Q: What does MACE-MPA-0 (machine-learned potential) give for CoCuCr4O8 (F-43m) (remark: not the ground state)?
A: The volume is 10.7 Å³ per atom.

Q: What does PBE+D3(BJ) give for Cs2RbInF6 (Fm-3m)?
A: The mean electron mass is 0.51 electron masses.

Task: estimate the MACE-MPA-0 (machine-learned potential) result for alpha-manganese sulfide (+2.4% (001) biaxial strain) (remark: not the ground state).
Answer: energy relative to the unstrained cell 5.948 meV/atom and mean in-plane stress, positive in tension 2.144 GPa

Q: What does DFT (LDA) give for PdNi3Ge2Si2 (Pm) (+2.4% (100) biaxial strain)?
A: The density of states within about 0.2 eV of the Fermi level is 0.315 states/eV per atom and the mean in-plane stress, positive in tension is 4.880 GPa.

Task: estimate the SevenNet-l3i5 (machine-learned potential) result for CsAlHf2S5O (Amm2).
Answer: energy of formation -1.53 eV per atom

Task: estimate the hybrid DFT (HSE06) result for PbZrO3 (P4mm).
Answer: computed band gap 3.20 eV

Task: estimate the MACE-MPA-0+D3(BJ) (machine-learned potential) result for zirconium germanate (ZrGeO4) (Pmn21).
Answer: energy of formation -2.64 eV per atom

Q: What does DFT (r2SCAN) give for ZrTi2N3 (C2/m) (+2.4% (010) biaxial strain)?
A: The lattice constant a is 13.83 Å, the lattice constant b is 3.044 Å, the lattice constant c is 6.329 Å, the density is 5.867 g/cm³, the mean distance to the nearest neighbour is 2.152 Å and the shortest distance from N to its first shell of neighbours is 2.119 Å.

Task: estimate the DFT (LDA) result for PbRu2SnO6 (P4/mmm).
Answer: lattice constant a 3.892 Å, lattice constant c 7.728 Å, density 8.852 g/cm³, mean distance to the nearest neighbour 2.096 Å, shortest distance from Pb to its first shell of neighbours 2.752 Å and longest distance from Pb to its first shell of neighbours 2.788 Å

Task: estimate the DFT (PBE) result for chalcopyrite lithium indium diselenide.
Answer: volume 27.0 Å³ per atom

Q: What does DFT (r2SCAN) give for Mn2FeNi (P4mm) (ε_[100] = +4.5%, uniaxial)?
A: The net moment is 1.56 μB per atom.

Task: estimate the DFT (r2SCAN) result for Pt2NiAg2Cu7 (Pmmm) (-3.6% (001) biaxial strain).
Answer: density of states within about 0.4 eV of the Fermi level 0.414 states/eV per atom

Task: estimate the PBE+D4 result for w-BN (P63mc) (+2.4% biaxial strain in the (0001) plane).
Answer: energy relative to the unstrained cell 21.30 meV/atom and mean in-plane stress, positive in tension 23.31 GPa

Q: What does DFT (PBE) give for CsCl-type LiPb?
A: The density is 7.774 g/cm³, the mean distance to the nearest neighbour is 3.097 Å, the lattice constant a is 3.576 Å and the mean distance from the Pb site to its 8 nearest neighbours is 3.097 Å.
When it is measured, a = 3.561 Å (B2).

Task: estimate the PW91 result for ZrN (P63/mmc).
Answer: lowest optical phonon at the zone centre (negative if imaginary) 172.8 cm⁻¹

Task: estimate the DFT (PBEsol) result for NbTi3O8 (C2/m) ((100) biaxial strain, ε∥ = +2.4%, ε⊥ = 0).
Answer: energy relative to the unstrained cell 18.79 meV/atom and mean in-plane stress, positive in tension 11.61 GPa

Task: estimate the PET-OMat-S+D3(BJ) (machine-learned potential) result for TiSiC2 (R3m).
Answer: bulk modulus 181 GPa

Q: What does r2SCAN+D3(BJ) give for cubic indium arsenide (F-43m)?
A: The computed band gap is 0.16 eV.
Experimentally, it has a band gap of 0.36 eV (sphalerite, at Γ).

Q: What does PET-OMAD-S+D3(BJ) (machine-learned potential) give for HfZrSe4 (P-3m1) (+3.6% shear strain between [1-100] and [11-20]) (remark: without LO-TO splitting)?
A: The top optical phonon is 271 cm⁻¹.

Q: What does DFT (PBEsol) give for TiWSi4 (Amm2)?
A: The computed band gap is 0.00 eV.

Task: estimate the rev-vdW-DF2 result for PbZnBiBr (P-6m2).
Answer: density of states within about 0.2 eV of the Fermi level 0.288 states/eV per atom

Task: estimate the DFT (PBE) result for ε-iron monosilicide (P213) (ε = +2.4% along [001], all other strain components zero) (remark: doubtful: the gap is so narrow that the bands may be crossed or inverted).
Answer: computed band gap 0.12 eV
In the lab, unstrained FeSi (cubic, P213) shows a band gap of 0.06 eV (approximate, below 100 K; gap closes at higher temperature).

Task: estimate the DFT (PBE) result for ordered Cd0.125Zn0.875Te (R3m).
Answer: computed band gap 0.80 eV

Q: What does r2SCAN+rVV10 give for α-germanium telluride (R3m)?
A: The elastic constant C33 is 40.76 GPa, the elastic constant C44 is 34.38 GPa, the Poisson's ratio (Hill average) is 0.193, the longitudinal speed of sound in a polycrystal is 3.505 km/s, the transverse speed of sound in a polycrystal is 2.162 km/s and the elastic Debye temperature is 236.3 K.
Measurements on it find a Poisson's ratio of 0.25 (rhombohedral, ceramic, 300 K, derived from ultrasonic sound velocities), a longitudinal speed of sound of 3.3 km/s (polycrystal, resonant ultrasound spectroscopy), a transverse speed of sound of 1.74 km/s (polycrystal, 300 K, resonant ultrasound) and a Debye temperature of 215.3 K (rhombohedral, ceramic, 300 K, from elastic constants, derived from ultrasonic sound velocities).